DFT results

Calculations on yttrium trichloride (YCl3) in P63/m with rSCAN yield a calculated smallest direct gap of 4.513 eV.
With PBEsol, we obtain for NbRe2 in P-3m1 an energy of formation of 0.13 eV/atom.
Calculations on SnZn3O4 in C2/m with LDA yield an energy of formation of -1.35 eV/atom.
Calculations on SnSiC2 in Pmm2 with PET-OMAD-S (machine-learned potential) yield a volume of 15.4 Å³/atom.
With AM05, we obtain for Fe2CoPd in P4/mmm a net moment of 1.92 μB/atom.
With PET-OMAD-S (machine-learned potential), we obtain for Ge4S3Te in R-3m a shear modulus (Hill average) of 35.41 GPa, a Young's modulus (Hill average) of 89.92 GPa, an elastic constant C11 of 109.8 GPa, an elastic constant C12 of 34.06 GPa, an elastic constant C13 of 51.89 GPa and an elastic constant C33 of 90.02 GPa.
With r2SCAN, we obtain for Ga5AlSb6 in P3m1 (P = 4.5 GPa) a hole mass (harmonic mean over directions) of 0.115 m_e.
With MEAM (force field), we obtain for osbornite (titanium(III) nitride) (uniaxially strained by +1.5% along [001]) an energy relative to the unstrained cell of 3.880 meV/atom and a uniaxial stress, positive in tension of 8.525 GPa.
Calculations on NbW2Mo2Si10 in Fmmm (under biaxial strain of -0.8% in the (100) plane) with PET-OMAD-S (machine-learned potential) yield a volume of 13.4 Å³/atom.
With PBE+D3(BJ), we obtain for Ba3Sr2Bi3 in P-4m2 a volume of 41.3 Å³/atom.
Calculations on Na4BN2Cl in P4/mmm with PET-MAD-S 1.6 (machine-learned potential) (remark: without LO-TO splitting) yield a top optical phonon of 1696 cm-1.
Calculations on W2MoGeSi5 in I4mm with PET-MAD-S 1.6 (machine-learned potential) yield a bulk modulus of 193 GPa.
Calculations on AuCu3-type ScIn3 in Pm-3m (uniaxial ε_[111] = -3.6%, ε⊥ = 0) with PET-OMat-S (machine-learned potential) yield a lowest optical phonon at the zone centre (negative if imaginary) of 88.89 cm⁻¹.
With PBE, we obtain for strontium nitride iodide (Sr2NI) in R-3m a lowest optical phonon at the zone centre (negative if imaginary) of 60.38 cm⁻¹, a mean electronic relative permittivity of 5.535 and a long-wavelength refractive index (mean over directions) of 2.353.
With HSE06@PBE, we obtain for BaSrZrSnO6 in F-43m (under biaxial strain of +0.8% in the (001) plane) a calculated smallest direct gap of 6.029 eV.
With PBE, we obtain for RuFe2Ni in P4/mmm a net moment of 1.68 μB/atom.
Calculations on Au4PbSnP4 in Amm2 with PBE yield a volume of 21.4 Å³/atom.
With PBEsol, we obtain for BaH2 in Pnma (+1.2% uniaxial strain along [100]) a static permittivity of 10.6.
With PET-OMat-S+D3(BJ) (machine-learned potential), we obtain for InGa3Sb4 in P-4m2 an elastic constant C44 of 33.74 GPa, a Poisson's ratio (Hill average) of 0.276, a Vickers hardness (empirical estimate) of 3.810 GPa, a longitudinal speed of sound in a polycrystal of 3.831 km/s, a transverse speed of sound in a polycrystal of 2.131 km/s and an elastic Debye temperature of 226.7 K.
With PBEsol, we obtain for Na4Cr4PAs3 in Pmm2 (uniaxially strained by +0.8% along [001]) a lattice constant a of 4.031 Å, a lattice constant b of 8.063 Å, a lattice constant c of 6.829 Å, a density of 4.158 g/cm³, a mean distance to the nearest neighbour of 2.601 Å and a shortest distance from Na to its first shell of neighbours of 3.049 Å.
Calculations on TaMo3S8 in Imm2 with LDA (remark: doubtful: it includes the strain energy of another functional's geometry) yield an energy of formation of -1.11 eV/atom.
As measured, unstrained In (I4/mmm) has a volume of 26.02 Å³/atom (diffraction). Calculations on bcc indium metal (uniaxially strained by +1% along [111]) with MS2 yield a volume of 25.7 Å³/atom.
Calculations on a sheet of C (-3% biaxial strain in its plane) with GFN1-xTB (tight binding) yield an energy relative to the unstrained cell of 77.08 meV/atom and a mean in-plane stress, positive in tension of -16.93 N/m.
With LDA, we obtain for GeHfCSn in P3m1 a density of states within about 0.2 eV of the Fermi level of 0.568 states/eV per atom.